Calculations on a tin-for-silicon substitution (SnSi) (site 13 of 13) in Ge2Si13C in Cm, #8 (1 in 39) with HSE06 hybrid DFT yield a calculated widest gap near the Fermi level of 0.393 eV and a calculated gap between filled and empty levels of 0.393 eV.
Calculations on Ta substituting for Ti in karrooite (MgTi2O5) in Cmcm (1 in 12) with r2SCAN meta-GGA yield a calculated widest gap near the Fermi level of 3.257 eV and a calculated gap between filled and empty levels of 0.000 eV. As measured, undoped MgTi2O5 (Cmcm) has a band gap of 3.6 eV (298 K).
With r2SCAN+SOC, we obtain for an arsenic-for-nitrogen substitution (AsN) in beta-TaNO in P21/c, #14 (1 in 16) a calculated widest gap near the Fermi level of 1.374 eV and a calculated gap between filled and empty levels of 1.374 eV. Experimentally, undoped TaNO (P21/c) has a band gap of 2.5 eV (approximate value).
Calculations on a tellurium-for-phosphorus substitution (TeP) in Al4PAs3 in Amm2, #38 (1 in 4) with DFT-LDA yield a calculated widest gap near the Fermi level of 1.264 eV and a calculated gap between filled and empty levels of 0.000 eV.
Calculations on a phosphorus-for-oxygen substitution (P_O) (site 1 of 5) in BaV2O6 in C222, #21 (1 in 18) with DFT (PBEsol) yield a calculated widest gap near the Fermi level of 1.079 eV and a calculated gap between filled and empty levels of 0.607 eV.
Calculations on Rb3NaW2O8 in P-3m1, #164 with DFT (PBEsol) yield a calculated widest gap near the Fermi level of 4.825 eV and a calculated gap between filled and empty levels of 4.825 eV.
With DD-r2SCANH, we obtain for Mn substituting for Nb in wolframite-type ScNbO4 in P2/c (1 in 4) a calculated widest gap near the Fermi level of 2.465 eV, a calculated gap between filled and empty levels of 1.159 eV, a net spin moment of the cell of 2 μB and a largest spin moment on one atom of 2.765 μB. When undoped ScNbO4 (monoclinic wolframite-type, P2/c) is measured, the band gap is 4.8 eV (powder, UV-vis diffuse reflectance).
Calculations on a sulfur-for-bromine substitution (S_Br) in HfVBr6 in P-31m, #162 (1 in 18) with rev-vdW-DF2 (remark: doubtful) yield a calculated widest gap near the Fermi level of 0.405 eV.
Calculations on a beryllium-for-silicon substitution (BeSi) in chalcopyrite ZnSiAs2 (1 in 8) with r2SCAN meta-GGA yield a calculated widest gap near the Fermi level of 1.458 eV and a calculated gap between filled and empty levels of 0.000 eV. Experimentally, undoped ZnSiAs2 (chalcopyrite, I-42d) has a band gap of 1.7 eV (300 K, direct).
Calculations on a neutral aluminum antisite on the gallium site (AlGa) (site 1 of 3) in Ga3Al2N4P in Cm, #8 (30-atom cell) with DFT-LDA yield a calculated widest gap near the Fermi level of 0.364 eV and a calculated gap between filled and empty levels of 0.364 eV.
Calculations on a neutral Na-on-Sr antisite in NaSr2RuO6 in P21/c (40-atom cell) with r2SCAN+rVV10 yield a calculated widest gap near the Fermi level of 0.455 eV and a calculated gap between filled and empty levels of 0.000 eV.
Calculations on a neutral lithium antisite on the potassium site (LiK) in KLiMgO2 in C2/m, #12 (30-atom cell) with DD-RSH-CAM yield a calculated widest gap near the Fermi level of 7.053 eV and a calculated gap between filled and empty levels of 7.053 eV.
Calculations on a hydrogen-for-fluorine substitution (HF) (2-fold site) in SrYF5 in C2/c, #15 (1 in 20) with HSE06 hybrid DFT yield a calculated widest gap near the Fermi level of 6.928 eV and a calculated gap between filled and empty levels of 6.928 eV.
With DFT-LDA, we obtain for a neutral sulfur vacancy (VS) in Tl3TaS3Se in R3m, #160 (32-atom cell) a calculated widest gap near the Fermi level of 1.117 eV and a calculated gap between filled and empty levels of 0.460 eV.
With r2SCAN meta-GGA, we obtain for LiCO2 in P21/c, #14 a calculated widest gap near the Fermi level of 4.316 eV and a calculated gap between filled and empty levels of 4.316 eV.
Calculations on a cobalt-for-iron substitution (CoFe) in Bi2FeAlO6 in R-3, #148 (1 in 4) with r2SCAN meta-GGA (remark: not the ground state) yield a calculated widest gap near the Fermi level of 0.801 eV and a calculated gap between filled and empty levels of 0.801 eV.